First-principles data

| Crystal | Space group | System | Method | Remark | Result | lab value |
|---|---|---|---|---|---|---|
| CaNi4Si6(001) surface | I-42m | 8.4 Å thick film | MACE-MPA-0 (machine-learned potential) | - | surface energy 1.2 J/m2 | - |
| scandium sesquiselenide(001) surface | Fddd | 17.1 Å thick film | PET-MAD-S 1.6 (machine-learned potential) | - | surface energy 0.5 J/m2 | - |
| PtAgCu2(100) surface | I4/mmm | 4.0 Å thick film | r2SCAN | - | work function 4.6 eV | - |
| Ag7In | Fm-3m | - | r²SCAN+rVV10 | - | density of states within about 0.4 eV of the Fermi level 0.230 states/eV per atom | - |
| SrTi2Nb2O6 | P4/mmm | - | r2SCAN | - | lattice constant a 4.078 Å; lattice constant c 8.075 Å | - |
| Sb2SeTe2 | P-1 | two-dimensional structure, 1-layer-thick film | HISS+SOC | - | calculated smallest direct gap 1.057 eV | bulk Sb2SeTe2 (alloy, R-3m): band gap = 0.42 eV (98 K, FTIR) |
| ScTiIr | - | thin (001)-oriented layer, slab thickness of about 8 Å, indexed in the ordered cell, Sc atoms nearest the surface replaced with Y | HSEsol | - | calculated band gap 0.0 eV | - |
| Ta6Zn7 | R-3m | - | HISS | - | calculated band gap 0.0 eV | - |
| TaIr3Al2 | P4/mmm | Ga substituting for Al, 1 in 8 | HISS | - | density of states within about 0.4 eV of the Fermi level 0.251 states/eV per atom | - |
| Ca2BiF(001) surface | P4/nmm | 8.8 Å thick film | r2SCAN | - | ionization energy 3.2 eV | - |
| Ti5ZnSb2(101) surface | I4/mcm | 4.6 Å thick film | r2SCAN | - | work function 3.9 eV | - |
| MgPb2Se3 | P-3m1 | S at the Se position (site 3 of 4), on 1 of 18 sublattice sites | PBEsol | - | substitution energy -0.1 eV | - |
| BaYCuSe3 | P21/m | - | vdW-DF-C09 | - | calculated smallest direct gap 0.706 eV | - |
| B20 PtAl | P213 | - | r2SCAN | - | density of states within about 0.4 eV of the Fermi level 0.221 states/eV per atom; shear modulus (Hill average) 83.34 GPa; Young's modulus (Hill average) 220.0 GPa; elastic constant C11 321.5 GPa; elastic constant C12 145.1 GPa; elastic constant C44 80.27 GPa | - |
| Zr3Ge2 | P4/mbm | neutral vacant Ge site, calculated in a cell of 30 atoms | r2SCAN | - | density of states within about 0.4 eV of the Fermi level 0.766 states/eV per atom | - |
| Hf2PtNiSi2 | R3m | - | PBEsol | doubtful | mean electron effective mass 1.29 m_e | - |